rhombohedral BTO, under 5 GPa by LDA -> volume 11.9 Å³/atom [measured: BaTiO3 (R3m) at ambient pressure: volume 12.83 Å³/atom (diffraction)]
MgCdIn4O8 [F-43m] by sX-LDA -> calculated band-gap energy 2.78 eV
Mn2GeS4 [I-42m] by r2SCAN (remark: doubtful: it relaxed to a cell whose proportions differ from the given one's by over 8%) -> average electron effective mass 1.01 mₑ
Co3NiV2Si6 [Fmm2] by PET-OMat-S (machine-learned potential) -> volume 13.2 Å³/atom
GaAlB2N4 [Pm] by mTASK -> average electron effective mass 0.40 mₑ
Hf3TiRh2 [P4mm] by MS-B86bl -> ΔE_f -0.63 eV atom⁻¹
HfPtPd2 [P4/mmm] by SCAN -> N(E) within ~0.2 eV of E_F 0.134 states/eV per atom
chalcopyrite silver aluminium selenide, under uniaxial strain of -1% in the [100] direction by r2SCAN -> unit-cell parameter c 10.98 Å, calculated density 4.947 g/cm^3, average nearest-neighbor distance 2.462 Å, d_min(Ag–first shell) 2.659 Å, maximum distance from Ag to its first-shell neighbors 2.661 Å, average strain perpendicular to the loading direction 0.413 % [measured: unstrained AgAlSe2 (chalcopyrite, I-42d): a = 5.968, c = 10.77 Å (298 K), density 5.07 g/cm³ (X-ray)]
WSe2 (tungsten diselenide) [P4_2/mnm] by PBEsol -> N(E) within ~0.4 eV of E_F 0.585 states/eV per atom, highest zone-center phonon frequency of the computed cell 295.2 1/cm
Ga2SeTe2 [Imm2], under 4 GPa by HISS -> calculated band-gap energy 1.89 eV [measured: Ga2SeTe2 (defect zincblende with ordered vacancy planes, F-43m) at ambient pressure: band gap 1.22 eV (optical transmission and reflectance)]
MgZn3S2Se2 [Amm2] by LDA -> volume 20.8 Å³/atom
CuAl2-type In2Cu by MS-B86bl -> N(E) within ~0.2 eV of E_F 0.378 states/eV per atom
Rb2Sc2F4BrCl3 [I4mm] by LDA -> ΔE_f -3.24 eV atom⁻¹
LiF (lithium fluoride) [I4/mmm] by vdW-DF2 -> calculated band-gap energy 6.64 eV [measured: LiF (Fm-3m): band gap 14.0 eV]
ZrZn2Ga [I4/mmm] by r2SCAN -> calculated density 7.168 g/cm^3, average nearest-neighbor distance 2.812 Å, a 3.977 Å, unit-cell parameter c 8.547 Å, average Zn-site bond length (12 nearest neighbors) 2.883 Å
HgSc4As4S [R3m] by r²SCAN+D3(BJ) -> volume 27.5 Å³/atom